Zn substituting for In (next to 1 As and 3 Sb) in InAlAsSb (space group R3m) (1 in 8) was studied in HSE06 (remark: doubtful), where its total magnetic moment per cell equals 0.000 μ_B and its largest local magnetic moment (spin contribution) equals 0.000 μ_B. Within DD-r²SCANH, the Rb_{Sr} defect (10-fold site) in Sr3TiO5 (space group I4/mcm) (sublattice concentration 1/12) is found to have a total magnetic moment per cell of 1 μ_B and a largest local magnetic moment (spin contribution) of 0.427 μ_B. Within HSE06, Y2Sc2BiTe3 (space group Cmmm) is found to have an E_form of -1.27 eV/atom. Within HSE06, the Zn_{Cu} defect in K4Cu2SbBi (space group Amm2) (sublattice concentration 1/8) (remark: doubtful: it includes the strain energy of another functional's geometry) is found to have a substitution energy of 0.62 eV. A free-standing 2D crystal of Ti2Sn2SSe7 (space group Cm) (2 layers thick) was studied in r²SCAN, where its DOS near E_F (about ±0.2 eV) equals 0.184 states/eV per atom. The neutral In_{Ga} defect in famatinite-type In0.75Ga0.25As (space group I-42m) (periodic cell with 32 atoms) was studied in r²SCAN+D4, where its calculated largest gap near E_F equals 0.254 eV and its calculated E_gap (HOMO-LUMO) equals 0.254 eV. In the lab, undoped In0.75Ga0.25As (alloy, F-43m) shows a band gap of 0.57 eV (13 K, photoluminescence). Within DD-RSH-CAM, the W_{Ge} defect in chalcopyrite ZnGeP2 (space group I-42d) (sublattice concentration 1/10) is found to have a calculated E_gap (HOMO-LUMO) of 0.855 eV. LaScCu4 (space group P6/mmm) was studied in PBEsol, where its E_form equals -0.20 eV/atom. Within LDA, TiNb3S8 (space group P-3m1) is found to have an average volume per atom of 17.8 Å^3/atom. The Rh_{Zn} defect (site 3 of 3) in Zn3Mo2O9 (space group P21/m) (sublattice concentration 1/6) was studied in HSE06, where its unit cell dimension a equals 7.848 angstrom, its length of lattice vector b equals 7.038 angstrom, its c-axis length equals 8.488 angstrom, its average nearest-neighbor distance at the 5-coordinate dopant site equals 2.092 angstrom and its lattice volume change on a per-atom basis equals 0.567 %. Within HSE06, the (110) surface of Pd4Cu (space group I4/mmm) (5.8 Å film) (remark: doubtful) is found to have a DOS near E_F (about ±0.2 eV) of 0.635 states/eV per atom. A (1 0 0)-oriented surface of La2SbTe3 (space group P4/nmm) (film 4.4 angstroms in thickness) was studied in r²SCAN, where its WF equals 5.32 eV. The Zr_{Y} defect in YAu8Al2 (space group C2/m) (sublattice concentration 1/4) was studied in HSE06, where its DOS near E_F (about ±0.4 eV) equals 0.235 states/eV per atom. A thin (0001)-oriented layer of Ba2NiF6 (roughly 9 angstroms thick, using the ordered phase's crystallographic axes) was studied in HISS, where its IP equals 7.39 eV. A sheet of LaHBr2 (space group P63/mmc) (3 layers) was studied in EV93, where its E_vac − E_CBM equals 3.04 eV. Within PBEsol, the neutral F_{i} defect in FrOsF6 (space group R-3) (periodic cell with 24 atoms) is found to have a largest displacement of a host atom of 0.726 angstrom.